Simulation summary

* InGaAl2As2Sb2 in Cc: DFT-PBE (remark: doubtful: the gap is so narrow that the bands may be crossed or inverted) calculated energy gap 0.14 eV
* GaTe in R3m, on the lattice of GaSe: r²SCAN+D3(BJ) mean distance to the closest neighbouring atom 2.451 Å, ⟨dNN⟩ (Te site, 3-fold coordination) 2.557 Å
* Ce2SnPbO6 in R3, +1% biaxial strain in the (0001) plane: DFT-PBEsol lattice constant a 6.235 Å, lattice parameter c 14.60 Å, D_calc 7.116 g/cm^3, mean distance to the closest neighbouring atom 2.241 Å, minimum first-shell coordination distance d_min of O 2.199 Å, distance from oxygen to the furthest atom in its first coordination sphere 2.421 Å
* chromium niobate in Imm2: SevenNet-0 (machine-learned potential) mean atomic volume 18.6 Å3/atom
* rock-salt lanthanum arsenide in Fm-3m: r²SCAN+rVV10 mean atomic volume 29.5 Å3/atom; vs experiment: volume = 29.09 Å³/atom (diffraction)
* Ru2GeSi in P21: SevenNet-l3i5 (machine-learned potential) lowest zone-centre optic mode frequency (negative when imaginary) 99.02 cm^-1
* 1T-hafnium disulphide in P-3m1, -1% (0001) biaxial strain: DFT (LDA) (remark: without LO-TO splitting) top zone-centre optical mode 340 cm^-1; vs experiment: unstrained HfS2 (P-3m1): highest zone-centre phonon = 336 cm⁻¹ (single crystal, Raman scattering)
* KLiBi2O6 in R3m, on the lattice of KLiNb2O6: DFT-r2SCAN D(E) averaged from about 0.2 eV below to about 0.2 eV above EF 1.008 states/eV per atom
* HfZr2Cr in Pmmm, -2% (010) biaxial strain: MACE-MPA-0 (machine-learned potential) strain energy Es 6.712 meV atom⁻¹, average in-plane stress (σxx + σyy)/2 (tensile > 0) -2.597 GPa
* Ge2In2STe4 in Cm, at 8 GPa: DFT (LDA) D(E) averaged from about 0.2 eV below to about 0.2 eV above EF 0.318 states/eV per atom
* wurtzite gallium(III) nitride in P6_3mc: LAK mean atomic volume 11.8 Å3/atom; vs experiment: volume = 11.52 Å³/atom (diffraction)
* VNb3N4 in R-3m, pressurized to 15 GPa: DFT-PBE D(E) averaged from about 0.2 eV below to about 0.2 eV above EF 0.549 states/eV per atom
* HfSi2O6 in C222: DFT-PBEsol D_calc 3.599 g/cm^3, mean distance to the closest neighbouring atom 1.656 Å, lattice constant a 5.186 Å, b-axis lattice constant 9.834 Å, lattice parameter c 5.983 Å, ⟨dNN⟩ (Hf site, 4-fold coordination) 1.932 Å
* Li2FeO3 in Cmc2_1: PET-OMat-S (machine-learned potential) bulk modulus K 65 GPa
* marcasite-type RuP2 in Pnnm, -3% biaxial strain in the (100) plane: CHGNet 0.3.0 (machine-learned potential) strain energy Es 8.038 meV atom⁻¹, average in-plane stress (σxx + σyy)/2 (tensile > 0) -2.352 GPa
* MoTe2, sheet: DFT-PBE mean 2D Young's modulus 78.81 N/m
* TaSiC2 in P6_3mc: MACE-MPA-0 (machine-learned potential) (remark: without LO-TO splitting) top zone-centre optical mode 611 cm^-1
* Pt6GaAl in P4/mmm, at 1.5 GPa: DFT-PBEsol lattice constant a 3.874 Å, lattice parameter c 7.745 Å, D_calc 18.10 g/cm^3, mean distance to the closest neighbouring atom 2.727 Å, ⟨dNN⟩ (Pt site, 12-fold coordination) 2.739 Å
* YCuOS in Pmm2: DFT-PBE mean atomic volume 17.4 Å3/atom
* wurtzite LiBr in P63mc, -3% uniaxial strain along [1-100]: DFT-PBEsol static εr 4.7; vs experiment: unstrained LiBr (Fm-3m): static permittivity = 13.25
* TiSn3S7Se in P3m1: PBE+D3(BJ) lattice constant a 3.615 Å, lattice parameter c 23.35 Å, D_calc 4.444 g/cm^3, mean distance to the closest neighbouring atom 2.549 Å
* TaNbSeSTe2 in P3m1, pressurized to 2 GPa: r²SCAN+D3(BJ) dilatation ΔV/V -4.272 %
* ordered GeS0.25Se0.75 in Pm, -3% (001) biaxial strain: PBE0 calculated energy gap 1.28 eV; vs experiment: GeS0.25Se0.75 (alloy, Pnma): band gap = 1.27 eV (nanostructure, diffuse reflectance)
* TaS2, sheet, -1% biaxial strain in its plane: DFT-PBE electron work function 5.90 eV